Simulation summary

formula	symmetry	case	theory	atomic volume [Å³ per atom]	lab value
CaZr₂Co₂	I4/mmm, No. 139	-	r2SCAN-L	19.9	-
Nb2Cr3Mo	R-3m	-	r2SCAN+rVV10	14.5	-
Ti5AgAl4	P4/mmm	-	r²SCAN	16.2	-
Si	Pbam	-	GGA-PBEsol	20.8	Si (Fd-3m): volume 20.02 Å³/atom (298 K, diffraction)
Ga₂AlTe₃	C2/m, No. 12	-2.4% axial strain in the [010] direction	r2SCAN+D3(BJ)	30.5	-
ordered Sc₀.₇₅In₀.₂₅N	Pm3̄m, No. 221	at 7.5 GPa	MACE-MPA-0 (machine-learned potential)	11.4	-
GePb₄C	Cm, No. 8	-	GGA-PBEsol	28.7	-
RbKCaH₄	I4mm, No. 107	-	HSE	20.6	-
ZrIn3	I4/mmm	-1.2% biaxial strain in the (001) plane	r2SCAN+D3(BJ)-ATM	21.7	-
ordered Sn₀.₁Si₀.₃Ge₀.₆	Cm, No. 8	at 2 GPa	GFN1-xTB (tight binding)	23.7	-
LaYO₂Te	I4mm, No. 107	-	DFT-LDA	19.6	-
YScZn₂	Fm3̄m, No. 225	-	SCAN	20.4	-
ordered AgGa₀.₅Al₀.₅O₂	I4̄, No. 82	-	PBEsol+U	12.9	-
Ta2W4Ti	R-3m	-	EAM (force field)	16.7	-
B2 FeAl	-	-	AM05	11.5	volume 12.32 Å³/atom (diffraction)
Ti₃TaIn₂	P4/mmm, No. 123	at 10 GPa	PET-OMat-S (machine-learned potential)	17.4	-
VAu	P4/mmm, No. 123	-	HISS	15.1	-
VMnAl2	Imm2	-	HSE	12.5	-
Mg₃Hf₂	R3̄m, No. 166	-	GGA-PBEsol	22.2	-
ordered In₀.₈Ga₀.₂P₀.₄Sb₀.₆	R3m, No. 160	+1.6% (0001) biaxial strain	PET-OMat-S (machine-learned potential)	31.8	-
Co₃Ni	Pm3̄m, No. 221	at 3 GPa	revTPSS	10.3	-
Pb₂SnSTe₂	Imm2, No. 44	-	PBE0	31.2	-
MgSi	Pnma, No. 62	-	vdW-DF-cx	19.2	-
PbHg₃Te₄	P4̄3m, No. 215	-	SG4	37.5	-
Cd₄Zn₃S₅Te₂	R3m, No. 160	-1% (0001) biaxial strain	r²SCAN	25.0	-
ordered ZnS₀.₂Se₀.₈	R3m, No. 160	-	GGA-PBEsol	21.7	-
Mg3Co2Cu	Cmmm	-	mBEEF	13.8	-
Hf₂WAl₃	R3̄m, No. 166	+3% axial strain in the [0001] direction	HSE	17.8	-
inverse perovskite Ti₃InN	-	+1% (001) biaxial strain	r2SCAN+D3(BJ)-ATM+SOC	14.5	-
PdGaO2	R-3m	-	GGA-PBEsol	11.2	-
Ni₃SnN	Pm3̄m, No. 221	+3% (111) biaxial strain	LAK	12.4	-
LiMgTeI	R3m, No. 160	-	PBEsol+D3(BJ)	31.3	-